First-principles data

According to PBE, ZrNb2N3 [Immm, orthorhombic] (-2.4% equibiaxial strain in (100)) has a density of states within about 0.2 eV of the Fermi energy of 0.400 states/eV per atom, a total energy per atom referenced to zero strain of 23.45 meV atom⁻¹ and an average in-plane stress (tensile positive) of -13.20 GPa.

At the AM05 level, Zr2HfSiO8 [Cmmm, orthorhombic] shows a theoretical smallest direct gap of 2.292 eV.

According to PBEsol, cubic perovskite PbSnO3 [Pm-3m] has an E_f of -1.46 eV atom⁻¹.

At the PET-OMat-S+D3(BJ) (machine-learned potential) level, Sn2CSe6 [C222, orthorhombic] (under 1.5 GPa pressure) shows a volume of 31.6 Å^3/atom.

According to PBEsol, Pb2Zn2SeTe3 [Pmmm] has a volume of 27.3 Å^3/atom.

At the LDA level, Pb2ZrTiO6 [Amm2] shows a volume of 13.1 Å^3/atom.

At the PBEsol level, Zr2MoN3 [P-3m1, trigonal] shows a volume of 11.1 Å^3/atom.

According to HSE06@PBE, W4S3Se4Te [P3m1] (at 0.5 GPa) has a theoretical smallest direct gap of 1.176 eV.

According to TPSS, Sr2RuNbO6 [I4/m] (-4.5% biaxial strain in the (001) plane) has a density of states within about 0.2 eV of the Fermi energy of 0.248 states/eV per atom, a spin polarization near the Fermi level of -93.92 % and a maximum site-projected spin moment of 0.754 Bohr magnetons.

At the PBE level, CuInOS [R3m, rhombohedral] shows a density of states within about 0.2 eV of the Fermi energy of 0.246 states/eV per atom and a mean Fermi velocity ⟨v_F⟩ of 3.426 10⁵ m/s.

According to PBE, GeSiO3 [Pm-3m, cubic] has a crystal density of 5.249 g/cm3, a mean nearest-neighbor separation of 1.955 angstrom, a lattice parameter a of 3.610 angstrom and a ⟨d⟩ from the Ge site to its 12 NNs of 2.553 angstrom.

According to LDA, CdCl2-type NiCl2 has an elastic modulus C44 of 7.27 GPa, a maximum site-projected spin moment of 1.366 Bohr magnetons and an isotropic Poisson ratio (VRH) of 0.300. In experiments on NiCl2 (R-3m), the ordered moment is 2.11 μB (for Ni).

At the optB86b-vdW level, Fe2Co2PdPtMnNi [R3m, rhombohedral] (under 3 GPa pressure) shows a net magnetization of 1.72 Bohr magnetons per atom.

According to GLLB-SC, ordered Hf0.5Zr0.5SnS4 [C2/m, monoclinic] (under uniaxial strain of +1% in the [010] direction) (remark: doubtful) has a harmonic mean of the directional hole effective masses of 0.525 m_0.

According to PBE, Sn2O [P-3m1] has a density of states within about 0.2 eV of the Fermi energy of 0.456 states/eV per atom, a mean Fermi velocity ⟨v_F⟩ of 8.849 10⁵ m/s, an isotropically averaged Drude plasma energy of 7.484 eV, a free-carrier plasma energy in the ab plane of 8.143 eV, a bare c-axis plasma frequency ω_p,c of 5.951 eV and a product of resistivity and electron mean free path, averaged over directions of 8.945 10⁻¹⁶ Ω m².

According to MACE-MPA-0 (machine-learned potential), a sheet of CrCl3 has a lowest zone-center optical phonon frequency (negative if imaginary) of 102.7 cm-1.

According to PBE, beta-cristobalite SiO2 [Fd-3m, cubic] (remark: doubtful) has a harmonic mean of the directional hole effective masses of 1.590 m_0.

According to BLYP, W6IrPt [P4/mmm] has a volume of 16.4 Å^3/atom.

At the PET-MAD-S 1.6 (machine-learned potential) level, KH2PO3Te [Cm] (+2.4% uniaxial strain along [010]) shows a total energy per atom referenced to zero strain of 1.090 meV atom⁻¹ and a uniaxial stress σ (positive in tension) of 0.875 GPa.

According to GFN1-xTB (tight binding), CSi2N4 [P21/m, monoclinic] (under uniaxial strain of +1% in the [010] direction) has a volume of 9.4 Å^3/atom.

At the PBE+U level, Cs4MnCu3F12 [Im-3m] shows a volume of 15.8 Å^3/atom.

At the PET-OMAD-S (machine-learned potential) level, ScTi6Nb [P-6m2] shows a volume of 17.5 Å^3/atom.

According to LDA, beta-Co has a bulk modulus B of 269 GPa. As measured, it has a bulk modulus of 187 GPa (fcc).

At the LDA level, GaN [P63/mmc, hexagonal] (initial structure: NiAs type) shows an E − E_WZ of 594.4 meV atom⁻¹.

According to AM05, NaHgCl2 [P4/mmm, tetragonal] has an E_f of -0.97 eV atom⁻¹.

At the PET-OMat-S (machine-learned potential) level, Fe3CoPt8 [P2/m] (remark: not the ground state) shows a Voigt–Reuss–Hill shear modulus of 88.43 GPa and an E_Hill of 229.2 GPa.

According to PBE, ordered MgZr0.5Hf0.5O3 [P4/mmm, tetragonal] has a theoretical smallest direct gap of 0.734 eV.

At the PBE level, CdZn2S2Se [P3m1, trigonal] (+2.4% equibiaxial strain in (0001)) shows a theoretical smallest direct gap of 0.821 eV.

According to r2SCAN, ordered CdSe0.375Te0.625 [Pm, monoclinic] has a theoretical band gap of 0.74 eV.

According to PBEsol, Ba2LaTaO6 [Pmm2, orthorhombic] (under 8 GPa pressure) has a lattice parameter a of 4.080 angstrom, a unit cell dimension b of 8.057 angstrom, a lattice constant c of 4.793 angstrom, a crystal density of 7.277 g/cm3, a mean nearest-neighbor separation of 2.112 angstrom and a minimum first-shell coordination distance d_min of La of 2.167 angstrom.

According to r2SCAN, Cu15Al4 [P4/mmm, tetragonal] (+1.5% equibiaxial strain in (001)) has a lattice parameter a of 3.666 angstrom, a lattice constant c of 17.55 angstrom, a crystal density of 7.470 g/cm3, a mean nearest-neighbor separation of 2.527 angstrom, a minimum first-shell coordination distance d_min of Cu of 2.408 angstrom and a longest Cu bond length in the first coordination shell of 2.593 angstrom.

According to HSE06@PBE, Ca2TeO5 [C2/c, monoclinic] has a theoretical band gap of 4.27 eV.